Computed values

Task: estimate the DFT (PBEsol) result for magnesite (magnesium carbonate) (at 3 GPa).
Answer: volume 9.0 Å^3/atom
Measurements on MgCO3 (R-3c) at ambient pressure find a volume of 9.29 Å³/atom (diffraction).

Task: estimate the PET-MAD-S 1.6 (machine-learned potential) result for Al2ScInN4 [R-3m].
Answer: bulk elastic modulus 226 GPa

Q: What does GFN1-xTB (tight binding) give for ordered AlP₀.₂₅As₀.₇₅ [No. 121]?
A: The volume is 21.5 Å^3/atom.

Task: estimate the DFT (PBEsol) result for IrPtAg₂ [No. 123].
Answer: volume 15.5 Å^3/atom

Q: What does DFT (PBE) give for Be₂C (beryllium carbide) [No. 225]?
A: The volume is 6.8 Å^3/atom.
Experiment gives it a volume of 6.77 Å³/atom (diffraction).

Q: What does PET-OMAD-S (machine-learned potential) give for cubic magnesium silicide (+1% biaxial strain in the (110) plane)?
A: The volume is 21.4 Å^3/atom.
Experimentally, unstrained Mg2Si (Fm-3m) has a volume of 21.34 Å³/atom (diffraction).

Q: What does MACE-MPA-0+D3(BJ) (machine-learned potential) give for perovskite potassium magnesium fluoride [No. 221]?
A: The lowest q = 0 optical phonon frequency ν_opt (minus sign if imaginary) is 160.1 1/cm.

Q: What does DFT (PBEsol) give for antifluorite lithium sulfide?
A: The calculated energy gap is 3.20 eV.